monoclinic Mg3Hf5ZrN3 (Cm)
functional: PBEsol
theoretical band-gap energy: 0.00 eV

A15 Ti3Ir (Pm-3n), biaxially strained by +3.6% in the (001) plane
functional: HSE12s
mean density of states in a window of roughly ±0.2 eV centred on EF: 0.740 states/eV per atom
E(ε) − E(0): -5.492 meV/atom
mean biaxial stress (tension positive): 1.257 GPa

tetragonal BaTiN2 (P4/nmm)
functional: TASK
directionally averaged hole effective mass (harmonic mean): 0.847 m0

hexagonal TiTaInC (P-6m2), fixed TiVInC cell
functional: PBEsol
ρ(300 K): 20.8 μΩ cm

hexagonal La2S2HF (P-6m2)
functional: r²SCAN
crystal density: 5.284 g/cc
average nearest-neighbor distance ⟨dNN⟩: 2.603 Å
a: 4.127 Å
c: 7.711 Å
average distance between S and its 12 nearest neighbours: 3.065 Å

K2CdSiTe4 (I-42m), +3.6% shear strain between [110] and [001]
functional: r2SCAN+D4
orientationally averaged electronic relative permittivity εr,∞: 6.036
directionally averaged long-wavelength refractive index: 2.457

KGaGeS4 (I-4)
functional: PBEsol
orientationally averaged electronic relative permittivity εr,∞: 4.982
directionally averaged long-wavelength refractive index: 2.232
signed birefringence (nε − nω): -0.061

A15 Cr3Pt
functional: HSE06
volume: 12.2 Å³/atom
measured: volume = 13.03 Å³/atom (diffraction)